Mo2YCsO8 (P2/c) by HSE06, of the electrons alone, at long wavelengths -> optical birefringence 0.045, index of refraction 1.788
Al2InAs3 (Imm2) by r²SCAN, of the electrons alone, at long wavelengths -> optical birefringence 0.016, index of refraction 3.031
Sb2TeSe2 (P-3m1) by r²SCAN, of the electrons alone, at long wavelengths -> optical birefringence 1.654, index of refraction 4.743
SnI2 (Pnma) by r²SCAN, of the electrons alone, at long wavelengths -> optical birefringence 0.301, index of refraction 2.580
CsCl-type thallium(I) chloride by r²SCAN, of the electrons alone -> optical birefringence 0.000, index of refraction 2.262 [measured: refractive index = 2.198 (at 750 nm)]
Al2Be3Na2F14 (P21/m) by r²SCAN, of the electrons alone, at long wavelengths -> optical birefringence 0.011, index of refraction 1.295
TiOCl2 (titanium oxydichloride) (Imm2) by r²SCAN, of the electrons alone -> optical birefringence 0.329, index of refraction 2.042
HfS2 (hafnium disulphide) (Fd-3m) by r²SCAN, of the electrons alone, at long wavelengths -> optical birefringence 0.000, index of refraction 2.766 [measured: HfS2 (P-3m1): refractive index = 2.49]